Calculated properties

Calculations on BaMg2BiAs in C2/m with PBEsol yield a ΔE<sub>f</sub> of -0.78 eV atom⁻¹.
With r2SCAN, we obtain for Ti2MoAl5 in P4/mmm a ΔE<sub>f</sub> of -0.37 eV atom⁻¹.
Calculations on B<sub>2</sub>NP in P-4m2 with rSCAN yield an electron effective mass of 0.31 mₑ.
Calculations on Ti2VCN2 in P3m1 with WC yield a theoretical VBM–CBM gap of 0.00 eV.
Calculations on Ir<sub>3</sub>Cu in P-6m2 with PET-OMAD-S (machine-learned potential) yield an elastic modulus C<sub>44</sub> of 109.7 GPa, a VRH Poisson's ratio of 0.287, an isotropic aggregate V<sub>P</sub> of 5.084 km s⁻¹, an isotropic aggregate V<sub>S</sub> of 2.776 km s⁻¹ and a Θ<sub>D</sub> (elastic) of 386.6 K.
Experimentally, LuBi2O4Cl (P4/mmm) has a volume of 16.18 Å³/atom (diffraction). Calculations on LuBi<sub>2</sub>O<sub>4</sub>Cl in P4/mmm with PET-OMAD-S (machine-learned potential) yield a cell volume per atom of 16.3 A^3/atom.
Experimentally, unstrained AlP (zincblende, F-43m) has a zone-centre TO phonon of 439.4 cm⁻¹ (single crystal). Calculations on B3 aluminum phosphide (uniaxially strained by +2% along [111]) with PBEsol (remark: without LO-TO splitting) yield a highest optical phonon frequency at Γ of 431 cm-1.
Measurements on GaAs (F-43m) find a shear modulus of 47 GPa (polycrystal, 298 K), a Young's modulus of 123 GPa, a C11 of 119 GPa (zincblende, 300 K, recommended value), a C12 of 53.8 GPa (zinc blende, 300 K) and a C44 of 59.6 GPa (cubic, 298 K). With PBEsol, we obtain for zinc blende gallium arsenide in F-43m a shear modulus (VRH average) of 42.95 GPa, a Hill Young's modulus E<sub>H</sub> of 106.9 GPa, an elastic modulus C<sub>11</sub> of 109.7 GPa, an elastic modulus C<sub>12</sub> of 49.84 GPa and an elastic modulus C<sub>44</sub> of 54.72 GPa.
Calculations on D022 TiAl3 in I4/mmm with EAM (force field) (remark: doubtful: it relaxed to a cell whose proportions differ from the given one's by over 8%) yield a cell volume per atom of 17.1 A^3/atom.
Calculations on nickeline (NiAs) in P63/mmc (-1% biaxial strain in the (0001) plane) with PBEsol yield a density of states within about 0.2 eV of the Fermi energy of 0.535 states/eV per atom, a Drude plasma energy ħω_p averaged over directions of 6.671 eV, a Drude ħω_p (ab-plane component) of 6.623 eV, a ħω_p,c of 6.767 eV, a mean ρ<sub>0</sub> × λ over crystal directions of 8.062 10⁻¹⁶ Ω m² and a resistivity–mean free path product in the basal plane of 8.211 10⁻¹⁶ Ω m².
Calculations on rock salt calcium sulfide in Fm-3m with r2SCAN yield a shear modulus (VRH average) of 42.91 GPa, a Hill Young's modulus E<sub>H</sub> of 104.4 GPa, an elastic modulus C<sub>11</sub> of 136.8 GPa, an elastic modulus C<sub>12</sub> of 23.55 GPa and an elastic modulus C<sub>44</sub> of 35.60 GPa.
With PET-MAD-S 1.6 (machine-learned potential), we obtain for SrGaSiH in P3m1 ((0001) in-plane biaxial strain of +2%) an energy relative to the unstrained structure of 6.394 meV per atom and a mean in-plane stress (negative in compression) of 2.641 GPa.
Calculations on RuIrCuAl in P4mm with PBEsol (remark: without LO-TO splitting) yield a highest optical phonon frequency at Γ of 337 cm-1.
Measurements on InP (F-43m) find a hole mass of 0.64 m_e. With SCAN, we obtain for zinc-blende InP in F-43m a hole effective mass (harmonic mean over directions) of 0.159 mₑ.
In the lab, CaO (Fm-3m) shows a density of 3.4 g/cm³ (298 K) and a = 4.807 Å (lime, rock-salt). Calculations on rock salt calcium oxide in Fm-3m with PBEsol yield a density of 3.419 g cm⁻³, a mean nearest-neighbour distance of 2.388 angstrom, a length of lattice vector a of 4.776 angstrom and an average Ca-site bond length (6 nearest neighbors) of 2.388 angstrom.
Calculations on B<sub>2</sub>AsN in P-4m2 with PBEsol yield a bulk modulus B<sub>0</sub> of 206 GPa.
Calculations on molybdenum phosphide in P-6m2 (uniaxially strained by -1.5% along [1-100]) with PBEsol yield a ⟨ε<sub>⊥</sub>⟩ of 0.380 %.
With PET-OMAD-S (machine-learned potential), we obtain for TiNbH4 in P4/mmm a bulk modulus B<sub>0</sub> of 158 GPa.
Calculations on Ta<sub>2</sub>Mo<sub>3</sub> in R-3m with PET-OMat-S (machine-learned potential) yield a shear modulus (VRH average) of 88.59 GPa, a Hill Young's modulus E<sub>H</sub> of 235.6 GPa, an elastic modulus C<sub>11</sub> of 344.3 GPa, an elastic modulus C<sub>12</sub> of 168.5 GPa, an elastic modulus C<sub>13</sub> of 183.0 GPa and an elastic modulus C<sub>33</sub> of 316.0 GPa.
Experimentally, Li2AgIn (F-43m) has a volume of 17.74 Å³/atom (diffraction). With WC, we obtain for Li<sub>2</sub>AgIn in F-43m a cell volume per atom of 17.2 A^3/atom.
As measured, VB2 (P6/mmm) has a resistivity of 13 μΩ cm. Calculations on AlB2-type VB2 in P6/mmm with r2SCAN yield an electrical resistivity at 300 K of 8.2 μΩ cm.
With r2SCAN+rVV10, we obtain for TaTiRu<sub>2</sub> in P4/mmm a density of states within about 0.2 eV of the Fermi energy of 0.720 states/eV per atom and a mean Fermi speed of 3.374 10⁵ m/s.
With PBE, we obtain for YAuSn in P6<sub>3</sub>mc (fixed YAuGe cell) a theoretical VBM–CBM gap of 0.00 eV.
In experiments on unstrained PbSe (Fm-3m), the volume is 28.45 Å³/atom (120 K, diffraction). With PET-OMat-S (machine-learned potential), we obtain for rock salt lead selenide (uniaxially strained by +2.4% along [001]) a cell volume per atom of 30.6 A^3/atom.